Simulation summary

Crystal	Symmetry	Case	Functional	Remark	Result	experiment
orthorhombic Dy₂Pd₄Ga₃	Cmce	-	r2SCAN	-	bulk elastic modulus 123 GPa	-
α-ZnP₂	P4₃2₁2	-	HSE06	-	average volume per atom 20.0 Å^3/atom	volume = 19.82 Å³/atom (diffraction)
hexagonal Hf₆PtSn₂(101̄1) slab	P6̄2m	-	r2SCAN	-	surface energy γ 1.88 J m⁻²	-
trigonal Ag₁₈Bi₅WSe₁₈	P3	-	r2SCAN+rVV10	-	calculated density 7.83 g/cm^3; energy above the convex hull of competing phases 117 meV/atom; energy of cohesion 3.16 eV atom⁻¹; DOS(EF) 0.00 per eV per atom	-
tetragonal AgMg₂InTe₄(102) slab	I4̄2m	-	the study of adsorption in HSE06 (starting from r2SCAN+rVV10's structures)	at this coverage	H adsorption energy (HSE06) 1.04 eV	-
rhombohedral CdGa₄Bi₄S(112̄0) slab	R3m	-	r2SCAN	-	surface energy γ 0.37 J m⁻²	-
orthorhombic ordered Sn₀.₈₇₅Ge₀.₁₂₅O₂	Immm	spin-paired calculation	r2SCANh	-	average volume per atom 11.6 Å^3/atom	-
cubic Ba₂FeUO₆	Fm3̄m	-	r2SCAN+U	-	calculated energy gap 1.81 eV	-